First-principles data

r²SCAN-L predicts that InAl2NSb2 in Cm, monoclinic has a volume of 22.9 Å^3/atom.
r²SCAN+rVV10 predicts that BaGaInS4 in P4/nbm has a volume of 26.2 Å^3/atom.
rSCAN predicts that Pd in Fm-3m has a volume of 14.9 Å^3/atom. Measurements on Pd (Fm-3m) find a volume of 14.75 Å³/atom (diffraction).
DFT (LDA) gives CsVTe2 in C2/c, monoclinic a volume of 36.2 Å^3/atom.
hybrid DFT (HSE06) predicts that FeIn2 in Fmmm (remark: not the ground state) has a volume of 20.5 Å^3/atom.
DFT (PBEsol) predicts that Ti2VSi3 in Amm2 (at 12 GPa) has a volume of 12.8 Å^3/atom.
SevenNet-l3i5 (machine-learned potential) predicts that In4AlPSb4 in R3m, rhombohedral has a volume of 33.0 Å^3/atom.
MS2 gives MgLaPd2Si in I-4m2, tetragonal a volume of 19.5 Å^3/atom.
DFT (PBEsol) gives In2Ga5N4As3 in Cm, monoclinic a volume of 16.6 Å^3/atom.
optB88-vdW predicts that PtInF6 in C2/m, monoclinic has a volume of 14.3 Å^3/atom.
PET-OMat-S (machine-learned potential) predicts that MgLaAlPb2 in P3m1, trigonal has a volume of 29.7 Å^3/atom.
PET-OMAD-S (machine-learned potential) gives Mg3Hg2SSe4 in R3m, rhombohedral a volume of 26.5 Å^3/atom.
DFT (PBEsol) predicts that PbHg4Te3Se2 in C2/m, monoclinic has a volume of 26.4 Å^3/atom.
DFT (PBEsol) predicts that Ta2Zr3VN6 in P-6m2, hexagonal has a volume of 10.8 Å^3/atom.
DFT (r2SCAN) gives ZnPt2In in Pmm2, orthorhombic ((010) biaxial strain, ε = +0.5%) a volume of 16.1 Å^3/atom.
DFT (r2SCAN) gives GaAlS2Se in Cm (-1.2% uniaxial strain along [010]) a volume of 22.9 Å^3/atom.